Simulation summary

BaCu2GeSe4 (space group I222) by PET-MAD-S 1.6+D3(BJ) (machine-learned potential) -> mean atomic volume 25.2 Å³ per atom
Ca6ZrSe8 (space group Fm-3m) by PET-OMat-S (machine-learned potential) -> mean atomic volume 27.7 Å³ per atom
Ta2Nb3W (space group Cm) by HSE06 hybrid DFT -> mean atomic volume 17.6 Å³ per atom
Rh2Sb (space group Fm-3m) by OFR2 -> mean atomic volume 17.8 Å³ per atom; vs expt.: Rh2Sb (Pnma): volume 15.89 Å³/atom (diffraction)
SrLa2SnO6 (space group R-3), uniaxially strained by -4.5% along [11-20] by PET-OMat-S (machine-learned potential) -> mean atomic volume 15.9 Å³ per atom
Ti2NbTe2 (space group I4/mmm) by vdW-DF2 -> mean atomic volume 24.6 Å³ per atom
gamma-indium(II) selenide by MACE-MPA-0+D3(BJ) (machine-learned potential) -> mean atomic volume 30.2 Å³ per atom
Mg3Zr4Al (space group P4/mmm) by MACE-MPA-0 (machine-learned potential) -> mean atomic volume 21.1 Å³ per atom
InAlO3 (space group R-3) by TM -> mean atomic volume 10.6 Å³ per atom
In4AsP3 (space group Pm-3m), uniaxially strained by -1% along [110] by r2SCAN meta-GGA -> mean atomic volume 21.2 Å³ per atom
Ir4Sb3AsSe4 (space group R3) by r2SCAN meta-GGA -> mean atomic volume 19.6 Å³ per atom
BeTe (space group F-43m) by MS1 -> mean atomic volume 22.5 Å³ per atom